| crystal | symmetry | system | functional | volume per atom [Å³ per atom] | measured |
|---|---|---|---|---|---|
| Sr3LaY3O9 | R3 | - | DFT (LDA) | 16 | - |
| Pb5 Se1 Te4 | C2/m | - | DFT-PBEsol | 32 | - |
| Ba1 Te3 Zr1 | Cmmm | - | DFT-PBEsol | 34 | - |
| MgCdIn | F-43m | - | r²SCAN+D4 | 25 | - |
| Ga1 I6 In1 | C2 | - | optB88-vdW | 39 | - |
| Pd1 Y1 Zn1 | Cmcm | - | DFT-r2SCAN | 19 | - |
| Ca1 Sb1 Sr1 | I4/mmm | at p = 8 GPa | DFT-r2SCAN | 29 | - |
| B2 AuMg | - | biaxial ε<sub>∥</sub> = +1.5%, (001) plane | DFT-r2SCAN | 18 | unstrained AuMg (Pm-3m): volume 17.31 Å³/atom (diffraction) |
| Mg3Sc3Rh2 | P-62m | - | DFT-PBEsol | 19 | - |
| Au8SnSi | P-42m | - | DFT-PBEsol | 19 | - |
| As5 Bi2 Sb1 Ti4 | Pm | - | DFT (LDA) | 18 | - |
| full-Heusler HfNi<sub>2</sub>Sn | - | - | LAK | 16 | volume 15.19 Å³/atom (diffraction) |
| Mg2 O1 S3 Zr1 | Cm | - | vdW-DF-cx | 20 | - |
| Al1 B1 N2 | R3m | at p = 10 GPa | SCAN | 8 | - |
| Bi1 Ge2 Mg2 P3 | C2 | - | r²SCAN+SOC | 25 | - |
| MgBeCd4Se2Te4 | C2 | +1% uniaxial strain along [010] | DFT-r2SCAN | 30 | - |